DFT results

## Ba2Y2O5 (C2/m), -3% axial strain in the [100] direction
ωB97X results
theoretical direct band gap: 9.285 eV

## IrCo7 (Fm-3m), in the IrRh7 lattice
DFT (r2SCAN) results
lowest ω_opt(Γ) (< 0 if imaginary): 88.14 1/cm

## PbGe3Si6 (Imm2)
r2SCAN+rVV10 results
electronic density of states near the Fermi level (within about 0.2 eV): 0.050 states/eV per atom

## Ni3Sn (I4/mmm), -1% biaxial strain in the (110) plane
DFT (r2SCAN) results
lattice strain perpendicular to the (110) planes: 1.054 %

## HgMgS2 (P3m1)
DFT (LDA) results
ΘD (elastic): 209.5 K

## TiNi2 (Fd-3m), -1.6% uniaxial strain along [001]
DFT (LDA) results
electronic density of states near the Fermi level (within about 0.2 eV): 1.323 states/eV per atom
total energy per atom referenced to zero strain: 2.021 meV atom⁻¹
uniaxial stress (+ tensile, − compressive): -3.502 GPa

## Mg2Ge2PSb3 (C2)
PBEsol+D3(BJ) results
ΔHf: 0.0 eV atom⁻¹

## Mo2Rh (Fd-3m)
SevenNet-l3i5 (machine-learned potential) results
average volume per atom: 16 Å3/atom

## LiSrCuF6 (P312)
DFT-PBEsol results
average volume per atom: 13 Å3/atom

## Sc3InAl2N6 (Pmmm)
hybrid DFT (HSE06) results
ΔHf: -1.3 eV atom⁻¹

## MgCdSn2Bi4 (I-4)
DFT-PBEsol results
average volume per atom: 37 Å3/atom

## Mg4SSe2Te (P-4m2), -0.8% uniaxial strain along [110]
PET-OMat-S (machine-learned potential) results
total energy per atom referenced to zero strain: 0.139 meV atom⁻¹
uniaxial stress (+ tensile, − compressive): -0.213 GPa

## BaHfSb2 (R-3m)
SevenNet-0 (machine-learned potential) results
lowest ω_opt(Γ) (< 0 if imaginary): 63.06 1/cm

## Fe3Al2Si (P4/mmm)
SevenNet-0 (machine-learned potential) results
average volume per atom: 11 Å3/atom

## MgSiPAs (Cc)
r2SCAN+D4 results
conduction-band effective mass: 0.35 m_0

## Z phase (NbCrN)
SevenNet-0 (machine-learned potential) results
average volume per atom: 11 Å3/atom
lab value: volume = 11.36 Å³/atom (diffraction)